First-principles data

According to r²SCAN+rVV10, Y4ZnTe3 in Cmcm (wavelength: 633, thickness: 10) has a redness a* less yellowness b* of -3.7.
According to HSE06+D3, Bi3TeSe2 in P-3m1 has an energy of formation of -0.31 eV per atom.
According to perturbation theory (r²SCAN), ScInS3 in Cmc2_1 has an electronic permittivity, as AMSET was given it of 6.2.
According to r²SCAN+rVV10, the (11-20) surface of Ca(OH)I in P63mc has a surface energy of 0.40 J/m².
According to perturbation theory (r²SCAN), CaBi2O4 in C2/m has an electronic permittivity, as AMSET was given it of 4.7.
At the r²SCAN+U with independent particles and r²SCAN+U's gap, where absorption reaches 1 per μm level, Sr3Cr2O7 in I4/mmm (remark: 0.40 eV above the gap) shows a photon energy at which absorption reaches 1 per μm of 1.07 eV.
According to DFT-r2SCAN, a Bi3Al5O12(100) slab in Ia-3d (remark: may be polar) has a surface energy of 1.82 J/m².
At the DFT-r2SCAN level, Sc2Pt in Pnma shows a volume of 20.4 Å³ per atom. When it is measured, the volume is 20.24 Å³/atom (diffraction).
According to r²SCAN+rVV10, the (201) surface of In2Ga in C2/m has a surface energy of 0.42 J/m².
According to DD-r²SCANH, neodymium arsenate in I4_1/a (remark: 4f levels left out) has a theoretical band gap of 7.62 eV.
At the DFT-HSE06 level, K5AgO2S in P4/mmm shows a theoretical least direct gap of 2.98 eV.
At the r²SCAN+rVV10 with the gap of HSE06, with independent particles level, W3MoSe8 in P-6m2 shows a highest principal long-wave refractive index of 3.70 and an energy of the single oscillator that stands for its dispersion of 3.7 eV.
According to phonons alone in r²SCAN, at 300 K, Hf3GaC2 in P6_3/mmc has a mean free path of electrons at 300 K in r2SCAN of 11.6 nm.
At the r²SCAN+rVV10 level, TiTa2Mo in F-43m shows a net moment of 0.00 μB per atom.
According to DFT-r2SCAN, In6TeO12 in R-3 has a net moment of 0.00 μB per atom.
According to DFT-r2SCAN, a Hf2AsTe2(0001) slab in R-3m has a work function of 4.84 eV.
At the r²SCAN+U level, Ni2FeSbO6 in R3 shows an energy of formation of -1.51 eV per atom.
At the r²SCAN, from the optical spectrum level, Th5Cu6 in Cmmm shows a plasma energy of the free electrons of 3.64 eV.
At the DFT-r2SCAN level, the (013) surface of Ca2PdZn2 in Immm shows a work function of 3.07 eV.
At the Boltzmann equation in PET-MAD, on a structure that the potential relaxed and DFT didn't level, Ag2ZnSiS4 in Pc (temperature: 300) shows a share of the lattice thermal conductivity that is tunnelling between modes at 300 K by the Boltzmann equation in a learned potential of 39.01 %, a share of the heat-carrying phonons' scattering that is by four-phonon collisions at 300 K by the Boltzmann equation in a learned potential of 26.1 %, a free path beyond which half of the heat is carried at 300 K by the Boltzmann equation in a learned potential of 3.2 nm, a lattice thermal conductivity along a at 300 K by the Boltzmann equation in a learned potential of 0.45 W/(m K), a lattice thermal conductivity along b at 300 K by the Boltzmann equation in a learned potential of 0.34 W/(m K) and a lattice thermal conductivity along c at 300 K by the Boltzmann equation in a learned potential of 0.44 W/(m K).
According to r²SCAN with independent particles and r²SCANh's gap, CuInTeS in I2_12_12_1 (gap: own, wavelength: 589, thickness: 500) has a spread of the onset of absorption between polarisations of 0.04 eV, an absorption coefficient at 589 nm of 10.47 per μm, a limiting solar efficiency of a film 500 nm thick of 26.5 % and an electronic permittivity by independent particles of 9.28.
At the DFT-r2SCAN level, Gd2W2O9 in P2_1/c shows a density of 8.51 g/cm³, an energy above competing phases of 0 meV/atom and a cohesive energy of 6.79 eV/atom.
At the DFT-HSE06 level, LaBiO3 in R3c shows a volume of 17.8 Å³ per atom.
At the DFT-r2SCAN level, Mg3RuO6 in R-3 shows a bulk modulus of 143 GPa.
At the DFT-HSE06 level, Ag2TeI4 in C2/m shows a theoretical least direct gap of 1.64 eV.
At the Ziman's formula (on r²SCAN's electron-phonon coupling, with PBEsol's spin-orbit correction) level, Lu2CoGe6 in Amm2 shows a rise of the phonon-limited resistivity with temperature at 300 K in r2SCAN, with any correction for spin-orbit coupling of 0.354 % per K.
At the DFT-r2SCAN level, a BiReO4(110) slab in Cmcm shows a work function of 3.68 eV.
According to DFT-r2SCAN, Bi2MnScO6 in P-1 has a largest atomic moment of 3.28 μB, a magnetisation of 0.00 T and a lead of parallel spins over the best other order of -3 meV per magnetic atom.
At the DFT-r2SCAN level, In2GeSe in I-42d shows a density of 5.34 g/cm³, an energy above competing phases of 0 meV/atom and a cohesive energy of 3.14 eV/atom.
At the DFT-HSE06 level, CaZn4O5 in P3m1 shows a lattice thermal conductivity along a at 300 K by the Boltzmann equation in HSE06 of 17.98 W/(m K), a lattice thermal conductivity along b at 300 K by the Boltzmann equation in HSE06 of 17.98 W/(m K), a lattice thermal conductivity along c at 300 K by the Boltzmann equation in HSE06 of 7.30 W/(m K), a free path beyond which half of the heat is carried at 300 K by the Boltzmann equation in HSE06 of 34.3 nm, a mean lattice thermal conductivity with one isotope of each element at 300 K by the Boltzmann equation in HSE06 of 15.20 W/(m K) and a share of the heat-carrying phonons' scattering that is by four-phonon collisions at 300 K by the Boltzmann equation in HSE06 of 6.4 %.
At the DFT-r2SCAN level, Ca2Y2Al4O11 in Cm shows a net moment of 0.00 μB per atom.
At the DFT-HSE06 level, Cu2ZnSiTe2Se2 in C2 shows a theoretical band gap of 1.47 eV.